chalcopyrite zinc tin diphosphide (I-42d, No. 122) | DFT (LDA) | calculated min. direct gap 0.81 eV [expt.: band gap = 1.45 eV (chalcopyrite, 300 K, direct, undoped)]
layered LiVO2 (R-3m, No. 166) | HSE06+D3 | spin contribution to the V magnetic moment 1.47 μB
hexagonal cupric sulfide | DFT-PBE | unit-cell edge length a 3.805 Å | unit-cell parameter c 16.500 Å [expt.: a = 3.794, c = 16.332 Å (hP12)]
L10 iron platinum | r²SCAN+D3 | net magnetic moment μ 1.8 μ_B/atom [expt.: net moment = 1.7 μB/atom]
monoclinic lanthanum orthovanadate (P21/c, No. 14) | r²SCAN+rVV10 (remark: the highest polar mode's) | Γ-point TO mode frequency 889 cm^-1
rock-salt strontium monotelluride (Fm-3m, No. 225) | BLYP | unit-cell edge length a 6.834 Å [expt.: a = 6.66 Å (NaCl type, 298 K)]
monoclinic cobalt thiophosphate (C2/m, No. 12) | DFT (LDA) | formation energy -0.4 eV/atom
orthorhombic iron diselenide | rVV10 | net magnetic moment μ 0.0 μ_B/atom
monoclinic Na2CdGe2S6 (Cc, No. 9) | r²SCANh | formation energy -0.8 eV/atom
monoclinic LaVI5O16 (P21/c, No. 14) | r²SCAN+rVV10 | volume per atom 15 Å^3/atom [expt.: volume = 15.52 Å³/atom (293 K, diffraction)]
NbBr5 (P-1) | r²SCAN+D3 | unit-cell edge length a 6.524 Å | lattice parameter b 7.106 Å | unit-cell parameter c 9.663 Å | interaxial angle alpha 108.93 deg | lattice angle β 90.92 deg | angle between the a and b axes 116.13 deg
tetragonal lanthanum oxide bromide (P4/nmm, No. 129) | rVV10 | unit-cell edge length a 4.187 Å | unit-cell parameter c 7.495 Å [expt.: a = 4.159, c = 7.392 Å (diffraction)]
orthorhombic antimony selenide iodide (Pnma, No. 62) | DFT-PBE (remark: without LO-TO splitting) | highest Γ-point phonon frequency 211 cm^-1 [expt.: SbSeI (Pnma): highest zone-centre phonon = 207 cm⁻¹ (film, Raman)]
triclinic CuSO4·5H2O (P-1, No. 2) | DFT-PBEsol | calculated E_gap 0.8 eV
cubic silver(I) molybdate (Fd-3m, No. 227) | DFT-PBEsol | volume per atom 14 Å^3/atom [expt.: volume = 14.45 Å³/atom (298 K, diffraction)]
Heusler Ni2TiGa (Fm-3m) | HSEsol | volume per atom 12 Å^3/atom [expt.: volume = 12.71 Å³/atom (diffraction)]
β-pyrochlore KOs2O6 | DFT-PBEsol | spin contribution to the Os magnetic moment 0.00 μB
tetragonal K3NaSn3Se8 (P4/nbm, No. 125) | HSE06, corrected for spin-orbit coupling | formation energy -0.9 eV/atom
ZrSi2 (Cmcm) | MS2 | unit-cell edge length a 3.690 Å | lattice parameter b 14.802 Å | unit-cell parameter c 3.651 Å [expt.: a = 3.72, b = 14.76, c = 3.67 Å (diffraction, on the paper's own axes)]
fcc iridium | HSE06+D3 | unit-cell edge length a 3.787 Å [expt.: a = 3.839 Å (293 K)]
rutile nickel difluoride (P42/mnm, No. 136) | BLYP | unit-cell edge length a 4.764 Å | unit-cell parameter c 3.126 Å [expt.: a = 4.651, c = 3.084 Å (tetragonal)]
montebrasite (LiAl(PO4)(OH)) | r²SCAN+D4 | volume per atom 9 Å^3/atom [expt.: volume = 8.90 Å³/atom (diffraction)]
geikielite (MgTiO3) (R-3) | DFT (r2SCAN) | high-frequency dielectric constant 4.34
chalcopyrite copper aluminum sulfide, single point on the r2SCAN geometry | DD-r²SCANH with spin-orbit coupling | calculated E_gap 3.5 eV [expt.: band gap = 3.6 eV (direct)]